Within DFT (PBEsol), the Y-Mn-Ga compound YMnGa [#129] is found to have an electronic density of states near the Fermi level (within about 0.2 eV) of 0.911 states/eV per atom, a spin polarization around the Fermi energy of -43.99 %, a Voigt–Reuss–Hill shear modulus of 36.52 GPa, a Young's modulus (Voigt–Reuss–Hill average) of 95.93 GPa, an elastic tensor component C11 of 130.4 GPa and an elastic tensor component C12 of 60.25 GPa. zinc-blende tungsten mononitride (under 8 GPa) was studied in DFT (r2SCAN), where its electronic density of states near the Fermi level (within about 0.2 eV) equals 0.857 states/eV per atom and its mean magnitude of the group velocity on the Fermi surface equals 5.128 10⁵ m/s. zirconium disilicide [#70] (+1.5% isotropic strain within the (001) plane) was studied in DFT (PBEsol), where its electronic density of states near the Fermi level (within about 0.2 eV) equals 0.341 states/eV per atom, its energy relative to the unstrained structure equals 6.903 meV/atom and its half-trace of the in-plane stress tensor (compression negative) equals 4.299 GPa. Within MS2, the hafnium chromium nitride Hf₄CrN₅ [#87] (-2% isotropic strain within the (001) plane) (remark: doubtful: the cells may be in different spin or electronic states, so their differences needn't come from the stated change) is found to have an electronic density of states near the Fermi level (within about 0.2 eV) of 0.334 states/eV per atom, a spin polarization around the Fermi energy of 6.80 % and a maximum spin magnetic moment on a single atom of 2.393 Bohr magnetons. indium metal [#225] was studied in DFT (r2SCAN), where its electronic density of states near the Fermi level (within about 0.2 eV) equals 0.449 states/eV per atom, its mean magnitude of the group velocity on the Fermi surface equals 14.98 10⁵ m/s, its elastic tensor component C11 equals 41.67 GPa, its elastic tensor component C12 equals 42.13 GPa and its elastic tensor component C44 equals 7.05 GPa. Within LDA+SOC, NiAgCu2 [P21/m] (-1% biaxial strain in the (010) plane) is found to have an electronic density of states near the Fermi level (within about 0.2 eV) of 0.499 states/eV per atom. hexagonal cesium trichlorochromate(II) [#194] (NSP calculation) was studied in DFT-LDA, where its electronic density of states near the Fermi level (within about 0.2 eV) equals 1.986 states/eV per atom. the hafnium niobium nitride Hf₂Nb₃N₅ [#166] was studied in LAK, where its electronic density of states near the Fermi level (within about 0.2 eV) equals 0.387 states/eV per atom. the Ni-Zr compound NiZr [#221] was studied in DFT (PBEsol), where its electronic density of states near the Fermi level (within about 0.2 eV) equals 1.117 states/eV per atom and its mean magnitude of the group velocity on the Fermi surface equals 4.487 10⁵ m/s. Within DFT-LDA, CoCu [P-6m2] (-2.4% biaxial strain in the (11-20) plane, other dimensions held) is found to have an electronic density of states near the Fermi level (within about 0.2 eV) of 1.197 states/eV per atom, a mean magnitude of the group velocity on the Fermi surface of 2.752 10⁵ m/s, a spin polarization around the Fermi energy of -62.54 % and a maximum spin magnetic moment on a single atom of 1.337 Bohr magnetons. C1 Hf1 N1 W1 [#156] was studied in PW91, where its electronic density of states near the Fermi level (within about 0.2 eV) equals 0.362 states/eV per atom and its mean magnitude of the group velocity on the Fermi surface equals 3.673 10⁵ m/s. Within MS2, B2 ZrRh is found to have an electronic density of states near the Fermi level (within about 0.2 eV) of 0.969 states/eV per atom and a mean magnitude of the group velocity on the Fermi surface of 5.398 10⁵ m/s. B2 FeTi was studied in WC (remark: doubtful), where its electronic density of states near the Fermi level (within about 0.2 eV) equals 0.283 states/eV per atom. the titanium niobium nitride Ti₂NbN₃ [#71] was studied in DFT (PBEsol), where its electronic density of states near the Fermi level (within about 0.2 eV) equals 0.420 states/eV per atom. the zinc cobalt carbide ZnCo₃C [#221] was studied in PW91, where its electronic density of states near the Fermi level (within about 0.2 eV) equals 0.787 states/eV per atom, its spin polarization around the Fermi energy equals -59.86 % and its maximum spin magnetic moment on a single atom equals 0.395 Bohr magnetons. Sc2Ni2SnS [R3m] was studied in DFT (PBEsol) (remark: doubtful), where its electronic density of states near the Fermi level (within about 0.2 eV) equals 0.136 states/eV per atom. Ge2 Pd1 Pt3 Si2 [#6] (under 8 GPa) was studied in revTPSS, where its electronic density of states near the Fermi level (within about 0.2 eV) equals 0.244 states/eV per atom. the calcium zirconium lead silicide CaZrPb₂Si₂ [#44] was studied in TPSS, where its electronic density of states near the Fermi level (within about 0.2 eV) equals 0.584 states/eV per atom. Within DFT (PBE), the manganese iridium nitride Mn₃IrN [#221] (+0.5% isotropic strain within the (001) plane) (remark: doubtful) is found to have an electronic density of states near the Fermi level (within about 0.2 eV) of 1.336 states/eV per atom, an energy relative to the unstrained structure of 1.326 meV/atom and a half-trace of the in-plane stress tensor (compression negative) of 3.204 GPa. Within BLYP, wüstite (iron monoxide) (starting from the halite prototype) is found to have an electronic density of states near the Fermi level (within about 0.2 eV) of 0.650 states/eV per atom, a mean magnitude of the group velocity on the Fermi surface of 3.077 10⁵ m/s, a spin polarization around the Fermi energy of -98.95 % and a maximum spin magnetic moment on a single atom of 3.600 Bohr magnetons. As measured, it has an ordered moment of 4.03 μB (for Fe, for the composition Fe₀.₉₉O, at 8 K, by neutron diffraction, on a powder). Cu2 O4 Pb1 Si1 [#47] was studied in PBE+D3, where its electronic density of states near the Fermi level (within about 0.2 eV) equals 0.214 states/eV per atom. A sheet of Pd5AlI2 (+1.5% uniaxial strain in its plane, at right angles to a shortest lattice vector) was studied in DFT (PBEsol) (remark: doubtful), where its electronic density of states near the Fermi level (within about 0.2 eV) equals 0.341 states/eV per atom. Ag2 Ga2 Se1 Te3 [#25] (under 4.5 GPa) was studied in DFT (PBE) (remark: doubtful), where its electronic density of states near the Fermi level (within about 0.2 eV) equals 0.421 states/eV per atom. the copper gold telluride CuAuTe₂ [#166] was studied in DFT (PBEsol), where its electronic density of states near the Fermi level (within about 0.2 eV) equals 0.482 states/eV per atom and its mean magnitude of the group velocity on the Fermi surface equals 8.579 10⁵ m/s. Within SCAN, the tin silicide SnSi₃ [#51] is found to have an electronic density of states near the Fermi level (within about 0.2 eV) of 0.099 states/eV per atom. the tantalum niobium phosphide TaNbP₂ [#187] was studied in DFT (r2SCAN), where its electronic density of states near the Fermi level (within about 0.2 eV) equals 0.585 states/eV per atom and its mean magnitude of the group velocity on the Fermi surface equals 3.560 10⁵ m/s. Within DFT (PBE), the strontium titanium molybdenum oxide Sr₂TiMoO₆ [#87] (-4.5% axial strain in the [100] direction) is found to have an electronic density of states near the Fermi level (within about 0.2 eV) of 0.341 states/eV per atom, an energy relative to the unstrained structure of 19.00 meV/atom, a σ_uniaxial (tensile > 0) of -10.63 GPa and a spin polarization around the Fermi energy of 6.97 %. D023 titanium trialuminide was studied in DFT (PBEsol), where its electronic density of states near the Fermi level (within about 0.2 eV) equals 0.351 states/eV per atom. Within DFT (r2SCAN), the manganese cobalt aluminum silicide MnCoAlSi [#216] (uniaxial [111] strain of +1.5%, laterally clamped) (remark: doubtful) is found to have an electronic density of states near the Fermi level (within about 0.2 eV) of 0.624 states/eV per atom. CoI2 [P-3m1] (at 2 GPa) was studied in LDA (VWN), where its electronic density of states near the Fermi level (within about 0.2 eV) equals 0.782 states/eV per atom, its mean magnitude of the group velocity on the Fermi surface equals 2.731 10⁵ m/s, its spin polarization around the Fermi energy equals 83.98 % and its maximum spin magnetic moment on a single atom equals 0.863 Bohr magnetons. Within DFT (PBE), TiHfN2 [P-6m2] is found to have an electronic density of states near the Fermi level (within about 0.2 eV) of 0.496 states/eV per atom and a mean magnitude of the group velocity on the Fermi surface of 4.970 10⁵ m/s. the hafnium zirconium nitride HfZrN₂ [#123] was studied in DFT (r2SCAN), where its electronic density of states near the Fermi level (within about 0.2 eV) equals 0.304 states/eV per atom and its mean magnitude of the group velocity on the Fermi surface equals 10.30 10⁵ m/s.